At the r2SCAN level, zinc-blende CdS [F-43m] shows a Poisson's ratio (Hill average) of 0.373, a longitudinal speed of sound in a polycrystal of 4.210 km/s, a transverse speed of sound in a polycrystal of 1.893 km/s and an elastic Debye temperature of 216.1 K. When CdS (P63mc) is measured, the Poisson's ratio is 0.364 (isotropic average of measured elastic constants) and the transverse speed of sound is 1.8 km/s (300 K). When CdS (hexagonal, point group 6mm, P63mc) is measured, the longitudinal speed of sound is 4500 m/s (single crystal, extensional mode). When CdS (wurtzite, P63mc) is measured, the Debye temperature is 220 K.
According to vdW-DF-cx, AuBa3Ca [No. 221] has a Poisson's ratio (Hill average) of 0.343, a longitudinal speed of sound in a polycrystal of 2.828 km/s, a transverse speed of sound in a polycrystal of 1.382 km/s and an elastic Debye temperature of 126.6 K.
At the PBEsol level, HfNi4Ti [No. 216] shows a Poisson's ratio (Hill average) of 0.318, a longitudinal speed of sound in a polycrystal of 5.575 km/s, a transverse speed of sound in a polycrystal of 2.880 km/s and an elastic Debye temperature of 411.5 K.
At the MACE-MPA-0 (machine-learned potential) level, TaNiCo4 [F-43m] shows a Poisson's ratio (Hill average) of 0.335, a longitudinal speed of sound in a polycrystal of 5.889 km/s, a transverse speed of sound in a polycrystal of 2.932 km/s and an elastic Debye temperature of 427.0 K.